DFT results

Q: What does r²SCAN+rVV10 give for HfSe4Zr (space group P2/m, #10)?
A: The mass per unit volume is 6.38 g/cm3, the signed distance to the hull of all other phases (positive above) is 1 meV per atom and the E_coh per atom is 5.47 eV atom⁻¹.

Task: estimate the r2SCAN result for Au2ErTm (space group P21/m, #11).
Answer: shear modulus G 27 GPa and tensile modulus 73 GPa

Q: What does HSEsol give for AgAl31Sn16Te16 (space group P2, #3)?
A: The calculated Eg^SOC is 0.63 eV, the mass per unit volume is 4.30 g/cm3 and the signed distance to the hull of all other phases (positive above) is 88 meV per atom.

Task: estimate the r2SCAN result for Al6Au5Ga6Si (space group Cm, #8).
Answer: ΔEf -0.28 eV atom⁻¹

Q: What does r²SCAN+U give for Mn3Si2O(PO4)6 (space group P-31c)?
A: The ΔEf is -2.39 eV atom⁻¹.

As measured, La5Si4 (P41212) has a volume of 27.78 Å³/atom (diffraction).
Task: estimate the r2SCAN result for La5Si4 (space group P6/mmm, #191).
Answer: V/N 27.1 A^3/atom

Task: estimate the r2SCAN result for BInTi (space group Cmmm, #65).
Answer: mass per unit volume 6.22 g/cm3, E_coh per atom 5.01 eV atom⁻¹ and D(EF) 0.296 per eV per atom

Q: What does r2SCAN give for BaIr2O6 (space group P21/m, #11) (remark: the magnetic order is undecided)?
A: The highest magnetic moment on any atom is 0.32 μB, the saturation magnetization is 0.00 T and the magnitude of the spin polarization at the Fermi level is 0.00 %.

Task: estimate the r2SCAN result for Mo4O17V2 (space group P-1, #2).
Answer: shear modulus G 46 GPa and tensile modulus 119 GPa

Task: estimate the a hydrogen-like model (on r²SCAN's band mass) result for the point defect Sn_Ga in AlGa2N3 (space group Imm2, #44) (remark: a hydrogen-like estimate).
Answer: deepest defect level from the nearest band edge (HSE06) 0.04 eV and dopant donor level below the CBM (HSE06) 0.04 eV

Q: What does PBEsol give for CuGeIr2 (space group Fm-3m, #225)?
A: The mass per unit volume is 16.34 g/cm3, the signed distance to the hull of all other phases (positive above) is 71 meV per atom and the D(EF) is 0.33 per eV per atom.

Task: estimate the r2SCAN result for TiCoAs (space group P-62m).
Answer: V/N 13.4 A^3/atom